First-principles data

hcp thallium metal was studied in SCAN, where its average volume per atom equals 30 Å^3/atom. As measured, it has a volume of 28.57 Å³/atom (297 K, diffraction).

zinc aluminate spinel (Fd-3m) was studied in r2SCAN0 (remark: the highest of several), where its zone-center LO phonon frequency equals 862 cm⁻¹.

Within r2SCAN+D4, Rb2In2(Te4O10)(TeO3)2 (P-1) is found to have an average volume per atom of 17 Å^3/atom. In the lab, it shows a volume of 17.27 Å³/atom (298 K, diffraction).

cubic MnGa4 (Im-3m) was studied in LAK, where its longitudinal sound speed equals 4.90 km/s, its transverse sound velocity equals 3.07 km/s and its θ_Debye equals 379 K. Experimentally, it has a Debye temperature of 389 K (cubic PtHg4 type, calorimetric, relaxation calorimetry).

cubic barium difluoride was studied in DFT (r2SCAN), where its bulk modulus equals 61 GPa. Experimentally, BaF2 (Fm-3m) has a bulk modulus of 57 GPa.

Within DFT-PBE, low-temperature germanium(IV) sulfide (Fdd2) (remark: it relaxed far from the starting structure) is found to have a lattice parameter a of 11.049 Å, a b-axis lattice constant of 23.042 Å and a cell parameter along the c axis of 8.403 Å. Experiment gives it a = 11.66, b = 22.34, c = 6.86 Å (diffraction, on the paper's own axes).

Ta4AlC3 MAX phase was studied in r2SCAN, harmonic (remark: without LO-TO splitting), where its ω_max(Γ) equals 714 cm⁻¹. Experimentally, Ta4AlC3 (P63/mmc) has a highest zone-centre phonon of 685 cm⁻¹ (α, highest Raman-active mode, E1g, Raman spectroscopy).

Within BLYP, BaGa2Si2O8 (C2/c) is found to have an electronic part of the relative permittivity (εel) of 2.79.

monoclinic lanthanum orthophosphate was studied in revTPSS, where its lattice parameter a equals 6.495 Å, its b-axis lattice constant equals 7.106 Å, its cell parameter along the c axis equals 8.298 Å and its lattice angle β equals 126.31 °. Measurements on it find a = 6.839, b = 7.075, c = 6.508 Å (monazite, P21/n setting, powder XRD, on the paper's own axes).

Within B3LYP, β-gallium monosulfide (P6_3/mmc) (remark: it relaxed far from the starting structure) is found to have an electronic part of the relative permittivity (εel) of 3.81. In the lab, it shows an electronic permittivity of 6.54 (beta, hexagonal layered, single crystal, in the basal plane, 300 K, refractive index dispersion from transmission and reflection).

Within r2SCANh, monoclinic W10O29 (P2/m) is found to have an enthalpy of formation of -2.3 eV atom⁻¹. Experimentally, it has a formation enthalpy of -16200 kJ/mol for W20O58 (monoclinic).

Within PBE+D3, calcite-type GaBO3 (R-3c) is found to have a calculated minimum direct energy gap of 3.98 eV.

Within revPBE, Ru2Si3 (Pbcn) is found to have a lattice parameter a of 11.168 Å, a b-axis lattice constant of 9.032 Å and a cell parameter along the c axis of 5.585 Å. When Ru2Si3 (Pbcn) is measured, a = 10.991, b = 8.905, c = 5.495 Å (diffraction, on the paper's own axes).

Within BEEF-vdW, with its ensemble's spread, rock-salt europium(II) oxide is found to have an enthalpy of formation of -2.8 eV atom⁻¹. As measured, EuO (Fm-3m) has a formation enthalpy of -587.4 kJ/mol (rock-salt, 298 K).

cubic Hf3N4 (I-43d) was studied in MS2, where its bulk modulus equals 262 GPa. Experimentally, Hf3N4 (I-43d) has a bulk modulus of 227 GPa (cubic (c-Hf3N4)).

cubic Ti4Ni2O (Fd-3m) was studied in DFT (r2SCAN), where its average volume per atom equals 13 Å^3/atom. In the lab, Ti4Ni2O (Fd-3m) shows a volume of 12.98 Å³/atom (diffraction).